tetragonal Hf3SnO8 [I-42m], (001) in-plane biaxial strain of +2.4% by GGA-PBEsol → static dielectric constant 163 [observed: unstrained Hf3SnO8 (alloy, Pbcn): static permittivity = 13 (dielectric measurement)]
triclinic Ga4SeSTe4 [P1] by GGA-PBEsol (remark: doubtful) → static dielectric constant 13